## BiAl2S4 (P4/nnc)
DFT-r2SCAN results
bulk modulus B0: 25 GPa

## Lu2RuAl (P4/mmm)
RPA on RPBE's orbitals, for r²SCAN's lowest face results
surface energy γ (RPA): 1.38 J/m^2

## Nb3S4(011) surface (Pnnm)
r²SCAN+rVV10 results
electron work function: 4.6 eV

## MnMoO4 (manganese molybdate) (Cmcm)
r²SCAN+U results
volume: 14 Å³/atom
experiment: MnMoO4 (C2/m): volume = 14.23 Å³/atom (diffraction)

## La3Cu5 (Cmcm)
DFT-r2SCAN results
remark: the magnetic order is undecided
maximum atomic magnetic moment μ_max: 0.10 μB
magnetization: 0.02 T
abs(P(EF)): 3 %

## chalcopyrite BeGeAs2
derived from HSE06, and from the study of doping limits (r²SCAN, against HSE06's band edges) results
energy span from the hole-doping limit to the electron-doping limit: 1.62 eV

## Sr8O7 (Fm-3m)
DFT-r2SCAN results
volume: 19 Å³/atom

## Be2FeAl3O8 (P21/m)
r²SCAN+U results
net spin moment: 0.0 Bohr magnetons per atom

## Cs3GdF6(201) surface (Ia-3)
r²SCAN+rVV10 results
surface formation energy: 0.4 J/m^2

## Cd2ZnSe3 (Cc)
DFT-HSE06 results
computed energy gap: 1.7 eV
experiment: Cd2ZnSe3 (alloy, P63mc): band gap = 1.99 eV (295 K, photoluminescence)

## AgS (Pbca)
r²SCAN+rVV10 results
net spin moment: 0.0 Bohr magnetons per atom

## Sr2LaV2O7 (P4bm)
DFT-r2SCAN results
net spin moment: 0.0 Bohr magnetons per atom

## NaLiSc2Te4 (P-3m1), (0001) surface
r²SCAN+rVV10 results
ionisation energy: 3.4 eV

## Sc2GaTe (P63/mmc)
DFT-r2SCAN results
rigidity modulus: 35 GPa
Young's modulus: 89 GPa

## NiAs-type PtBi (P63/mmc), neutral Pt vacancy, Pt-rich
r²SCAN+rVV10 results
E_f: 0.7 eV

## InSnNb2S4(010) surface (Pmm2)
r²SCAN+rVV10 results
electron work function: 3.4 eV